compound, space group, system, experimental value, theory, remark, result
monoclinic Ta₂WMo₂, No. 12, -, -, AM05, doubtful: it includes the strain energy of another functional's geometry, formation energy from the elements -0.1 eV per atom
rhombohedral NiPd, No. 166, -, -, PW91, -, N(E) within ~0.2 eV of E_F 1.624 states/eV per atom; average electron speed at the Fermi level 2.771 10⁵ m/s; spin polarisation near the Fermi level -79.88 %; maximum local spin moment 0.824 μB
Heusler VFe₂Sn, -, "neutral v_{V} center, vs. pure elements, 32 atoms/cell", -, GGA-PBEsol, not the ground state, formation enthalpy 1.4 eV
β-Ge₃N₄, No. 176, "Si_{Ge} center, 1 out of 12", -, GGA-PBE, -, length of lattice vector a 8.082 Å; cell length c 3.097 Å; mean dopant-site bond length (CN = 4) 1.761 Å; change in cell volume per atom -1.495 %
monoclinic AsGaSe₂Te, No. 8, "sheet, layer count 1", -, DFT-LDA, -, calculated E_g 0.0 eV
(100) ferroelectric orthorhombic HfO₂ surface, -, 7.8-Å-thick slab, "bulk HfO2 (monoclinic, P21/c): band gap = 5.7 eV", HSE06@PBE, doubtful: a label or description may not fit the structure that was computed, calculated E_g 5.9 eV
(0001) A-type Gd₂O₃ surface, -, 5.8-Å-thick slab, Gd2O3 (Ia-3): electron affinity = 2.5 eV, r2SCAN meta-GGA, -, conduction band minimum below the vacuum level 2.2 eV
NiPS3, C2/m, -, "ordered moment = 1.05 μB (monoclinic layered honeycomb, for Ni, quoted from earlier experiment)", rev-vdW-DF2, -, maximum local spin moment 1.035 μB
SnSe, -, sheet, -, GGA-PBEsol, -, ionization potential 4.2 eV
stannite-type Cu₂HgSiTe₄, -, "neutral Cu_{Hg} center, vs. pure elements, 32 atoms/cell", -, PET-OMAD-S (machine-learned potential), -, formation enthalpy 0.3 eV
tetragonal ZrRuNiSi₂, No. 119, -, -, r2SCAN meta-GGA, -, N(E) within ~0.4 eV of E_F 0.448 states/eV per atom
TiMoRe2, Fm-3m, "(110) surface, 4.4 Å film", -, r²SCAN+SOC, doubtful, N(E) within ~0.2 eV of E_F 0.837 states/eV per atom
orthorhombic YNbB₄, No. 47, "Hf_{Nb} center, 1 out of 4", -, GGA-PBEsol, -, length of lattice vector a 3.159 Å; b-axis length 3.543 Å; cell length c 5.532 Å; mean dopant-site bond length (CN = 12) 2.532 Å; change in cell volume per atom 1.192 %
RuCoAl2, P4/mmm, -, -, GGA-PBEsol, -, length of lattice vector a 2.911 Å; cell length c 5.802 Å
(11-20) rhombohedral Al₂CTe surface, No. 160, 5.4-Å-thick slab, -, DFT-LDA, -, ionization potential 4.4 eV
orthorhombic Cu₃NbSe₂S₂, No. 35, -, -, PET-MAD-S 1.6 (machine-learned potential), -, cell volume per atom 22 Å3/atom